Q: What does r²SCAN+rVV10 give for TaGe2 (Cmcm, #63)?
A: The volume is 16.5 A^3/atom.
When TaGe2 (P6222) is measured, the volume is 15.79 Å³/atom (diffraction).

Q: What does r²SCAN give for PdAg2Cd (P4/mmm, #123)?
A: The volume is 17.1 A^3/atom.

Q: What does PBE give for Mg3Sn (I4/mmm, #139)?
A: The volume is 22.9 A^3/atom.

Task: estimate the r²SCAN result for Ca2Pd3Au (R-3m, #166).
Answer: volume 19.4 A^3/atom

Q: What does r²SCAN give for YB6 (P4/mmm, #123)?
A: The volume is 9.8 A^3/atom.

Q: What does r²SCAN give for K2P2O5 (P-1, #2)?
A: The volume is 17.0 A^3/atom.

Q: What does r²SCAN give for CsAu(OH)2 (P1, #1)?
A: The volume is 19.8 A^3/atom.

Task: estimate the PBEsol result for Na5PS4Br2 (Amm2).
Answer: volume 24.9 A^3/atom

Task: estimate the r²SCAN result for HfRh2Be (Fm-3m, #225).
Answer: volume 14.1 A^3/atom

Task: estimate the r²SCAN+rVV10 result for MgBeF4 (Cmcm, #63).
Answer: volume 10.3 A^3/atom

Q: What does rev-vdW-DF2 give for AuBrCl2 (C2/m, #12)?
A: The volume is 28.4 A^3/atom.

Task: estimate the r²SCAN result for Tl2Ba2AgO6 (I4/mmm, #139).
Answer: volume 17.3 A^3/atom